DFT results

* C3H7ClOSn (P21/c): r²SCAN+rVV10 average volume per atom 11 Å3/atom; vs experiment: volume 11.52 Å³/atom (150 K, diffraction)
* PtCo2 (Pnma, #62): r²SCAN average volume per atom 13 Å3/atom
* Y2SrS3 (P-3m1, #164): r²SCAN average volume per atom 23 Å3/atom
* FeCuTlF6 (C2, #5): r²SCAN+U average volume per atom 16 Å3/atom
* ZnMgCuF6 (P4_2nm, #102): r²SCAN+U average volume per atom 11 Å3/atom
* PtNi2V (I4/mmm, #139): r²SCAN average volume per atom 12 Å3/atom
* Ir5Ba2B4 (Fmmm, #69): r²SCAN average volume per atom 15 Å3/atom
* IrRuLuBa3O9 (P6_3mc, #186): r²SCAN average volume per atom 14 Å3/atom
* AuHgTl2Cl6 (C2/m, #12): r²SCAN+rVV10 average volume per atom 28 Å3/atom
* Hf7B6C3 (Cmmm): r²SCAN average volume per atom 12 Å3/atom
* SnY2K2S6 (C2/m, #12): r²SCAN+rVV10 average volume per atom 27 Å3/atom
* Pu2PaRb2S6 (C2/m, #12): r²SCAN+rVV10 average volume per atom 31 Å3/atom
* C22H36CuN6O12 (P-1, #2): r²SCAN+rVV10 average volume per atom 8 Å3/atom
* C21H14INO2S (P-1, #2): r²SCAN+rVV10 average volume per atom 11 Å3/atom
* NiZnSn (F-43m): r²SCAN average volume per atom 17 Å3/atom
* RuPtAl2 (Fm-3m): r²SCAN average volume per atom 14 Å3/atom